Calculations on a (100)-oriented surface of NbSiSb (#129) (7.3 Å slab) with PBEsol yield an E_surf of 1.9 J m⁻².

Calculations on Pb4AgZn3Ba4 (#44) with r²SCAN (remark: doubtful: it includes the strain energy of another functional's geometry) yield a formation energy per atom of -0.5 eV atom⁻¹.

Calculations on zirconium incorporated on the titanium sublattice (Zr_Ti) in W5Ti2 (#69) (25% Zr substitution) with r²SCAN yield an a-axis lattice constant of 3.179 Å, a b-axis length of 4.530 Å, a lattice parameter c of 31.75 Å, a mean dopant–neighbour distance over the 8 closest atoms of 2.816 Å and a change in average atomic volume of 1.965 %.

Calculations on a (100)-oriented surface of Mo3Nb2 (#12) (12.9 Å slab) with r²SCAN yield a computed E_gap of 0.0 eV.

With LDA, we obtain for Zn5MgCd2Te8 (#8) (remark: doubtful: it includes the strain energy of another functional's geometry) a formation energy per atom of -0.4 eV atom⁻¹.

With PBEsol, we obtain for neutral interstitial indium (In_i) in Al2Ga5InN8 (#21) (32-atom cell, μi = μi(pure element)) a defect formation enthalpy ΔHf of 9.1 eV.

Calculations on mercury incorporated on the aluminum sublattice (Hg_Al) in Al2InSc3N6 (#47) (1 of 8 replaced) with r²SCAN (remark: doubtful: the moment doesn't fit the electron count, so bands are partly filled on this k-mesh) yield a total magnetic moment per cell of 0.557 μB and a maximum site-projected spin moment of 0.098 μB.

Calculations on cadmium incorporated on the palladium sublattice (Cd_Pd) in Ag2PdY3 (#164) (1 of 6 replaced) with HSE06 yield a substitutional energy of 1.1 eV.

Calculations on an isolated sheet of Sn2HfSe6 (#148) (2-layer stack) with HSE06+D3 yield an energy of cleavage of 0.2 J m⁻².

With PET-OMAD-S (machine-learned potential), we obtain for the (100) surface of GaAl2As3 (Pmn21) (4.0 Å film) an E_surf of 0.6 J m⁻².

Calculations on PbSnZn2KRb3 (#6) with PBEsol yield a formation energy per atom of -0.1 eV atom⁻¹.

With rev-vdW-DF2, we obtain for NiCo (#62) a net magnetization of 1.2 μ_B/atom. Measurements on Co0.5Ni0.5 (alloy, Fm-3m) find a saturation moment per atom of 1.14 μB.

Calculations on a neutral sulfur monovacancy (V_S) (site 1 of 4) in Zn3CdS4 (#160) (32-atom cell, μi = μi(pure element)) with vdW-DF3-opt2 (remark: doubtful: it includes the strain energy of another functional's geometry) yield a defect formation enthalpy ΔHf of 3.7 eV.

Calculations on Al2GaAs2Sb (#44) with M11 yield a computed width of the largest electronic gap close to EF of 6.013 eV and a computed E_LUMO − E_HOMO of 6.013 eV.

With LDA, we obtain for a neutral molybdenum monovacancy (V_Mo) in MoZr2Si2 (#127) (30-atom cell, μi = μi(pure element)) (remark: doubtful: it includes the strain energy of another functional's geometry) a defect formation enthalpy ΔHf of 2.5 eV.

Calculations on a neutral titanium monovacancy (V_Ti) in Al6CrTi (#123) (simulation box of 32 atoms) with r²SCAN yield an average nearest-neighbor outward relaxation at the defect site of -0.015 Å and a maximum atomic displacement in the host lattice of 0.114 Å.

Calculations on the (10-10) surface of Fe2Co3Ge (P-3m1) (13.8 Å film) with HSE06 yield a workfunction of 3.9 eV.

Calculations on a (11-20)-oriented surface of AuYSi (#187) (4.3 Å slab) with r2SCAN+SOC yield a workfunction of 3.9 eV.

Calculations on SnGa2Ag9 (#123) with HSE06 (remark: doubtful) yield a near-Fermi-level density of states (DOS, window half-width ≈ 0.4 eV) of 0.272 states/eV per atom.

Calculations on a (001)-oriented surface of Nb4TiC4 (#87) (4.4 Å slab) with HSE06 (remark: doubtful) yield a workfunction of 3.3 eV.

With r²SCAN, we obtain for a (10-10)-oriented surface of Ni3MnMg2 (#194) (12.7 Å slab) a workfunction of 4.0 eV.

Calculations on a (110)-oriented surface of Co2NbMg (#225) (10.6 Å slab) with r2SCAN+rVV10 yield a near-Fermi-level density of states (DOS, window half-width ≈ 0.2 eV) of 0.625 states/eV per atom, a spin polarization near the Fermi level of 24.13 % and a maximum site-projected spin moment of 1.339 μB.

With r²SCAN, we obtain for a (100)-oriented surface of VTiS3 (#11) (11.4 Å slab) (remark: doubtful) a near-Fermi-level density of states (DOS, window half-width ≈ 0.2 eV) of 0.338 states/eV per atom, a spin polarization near the Fermi level of -0.74 % and a maximum site-projected spin moment of 1.623 μB.

Calculations on the (100) surface of Ba2HgSbBi (Cmc21) (4.9 Å film) with WC yield an electron affinity χ of 1.7 eV.

Calculations on a neutral S vacancy (next to 3 Ga) in In3Ga5Se6S2 (Pm) (32-atom cell) with DD-RSH-CAM (remark: doubtful: the cell, or its vacuum, may be too small for this result) yield a computed width of the largest electronic gap close to EF of 1.585 eV and a computed E_LUMO − E_HOMO of 1.585 eV.

With HSE06, we obtain for the (100) surface of CdZn4S3Te2 (Imm2) (8.1 Å film) a computed minimum direct energy gap of 2.359 eV.

Calculations on a neutral gallium monovacancy (V_Ga) (site 3 of 5) in Ga12TiY3 (#123) (simulation box of 32 atoms) with r2SCAN+D3(BJ) yield a near-Fermi-level density of states (DOS, window half-width ≈ 0.4 eV) of 0.380 states/eV per atom.

With evGW@r2SCAN, we obtain for indium incorporated on the silver sublattice (In_Ag) in AlAgS2 (#156) (1 of 9 replaced) a computed width of the largest electronic gap close to EF of 2.106 eV and a computed E_LUMO − E_HOMO of 2.106 eV. As measured, undoped AlAgS2 (I-42d) has a band gap of 3.13 eV (single crystal, room-temperature gap).

With SevenNet-l3i5 (machine-learned potential), we obtain for AlSiO3 (#162) an isotropic shear modulus μ (Hill approximation) of 70.60 GPa, an E_VRH of 177.1 GPa, an elastic constant C11 of 328.6 GPa, an elastic constant C12 of 96.61 GPa, an elastic constant C13 of 49.39 GPa and an elastic constant C33 of 140.2 GPa.

With r²SCAN, we obtain for an isolated sheet of AsSeCl (#12) (1L) an ionization energy of 6.2 eV.

Calculations on a (10-10)-oriented film of CrLiRb2I6 (around 14 Å in thickness, indices relative to the ordered structure's axes, outermost I exchanged for Br) with HSE06 yield a net magnetization of 0.3 μ_B/atom.

With HSE03+SOC, we obtain for the (100) surface of BaPt2Al2 (P4/nmm) (8.9 Å film) a workfunction of 3.3 eV.